{"formula": "LiNNi", "sg": "P-6m2", "case": "double counting: following, bands: r2scan, kelvin: 600", "xc": "r2SCAN+DMFT at 600 K, paramagnetic", "DMFT spectral gap in the paramagnetic state [eV]": 0.0, "DMFT mass enhancement 1/Z": 1.30, "DMFT electronic specific heat coefficient per formula unit [mJ/(mol K²)]": 2.8, "max. long-lived local moment m_z (DMFT, PM phase) [μ_B]": 0.10, "maximum instantaneous local moment along a single axis (DMFT) [μ_B]": 1.08}
{"formula": "MnSi2B2O8", "sg": "Pnma", "xc": "r2SCAN+U", "mass density [g/cm3]": 3.32, "energy above the lowest-energy combination of other phases [meV/atom]": 31}
{"formula": "HfTa2W4", "sg": "P1", "xc": "r²SCAN", "enthalpy of formation [eV/atom]": -0.07}
{"formula": "CoS2 (cobalt disulphide)", "sg": "P63/mmc", "case": "double counting: fixed, kelvin: 600", "xc": "r2SCAN+DMFT at 600 K with a fixed double counting, paramagnetic", "DMFT spectral gap in the paramagnetic state [eV]": 0.0, "experiment": "CoS2 (Pa-3): band gap 0 eV (a metal, no gap)"}
{"formula": "H6SrTa2", "sg": "Cc", "xc": "r²SCAN", "energy above the lowest-energy combination of other phases [meV/atom]": 28, "total density of states (TDOS) at E_F [per eV per atom]": 0.30}
{"formula": "CuO20V8", "sg": "P-1", "xc": "r²SCAN", "shear modulus [GPa]": 32, "Young's modulus [GPa]": 84}
{"formula": "ZrNbO4", "sg": "P-421m", "xc": "r2SCAN+DMFT at 600 K, paramagnetic", "maximum instantaneous local moment along a single axis (DMFT) [μ_B]": 1.38, "max. long-lived local moment m_z (DMFT, PM phase) [μ_B]": 0.00}
{"formula": "Ag3B3Hf2", "sg": "Cmcm", "xc": "r²SCAN", "mass density [g/cm3]": 11.02, "energy above the lowest-energy combination of other phases [meV/atom]": 23, "cohesive energy [eV/atom]": 5.58, "total density of states (TDOS) at E_F [per eV per atom]": 0.19}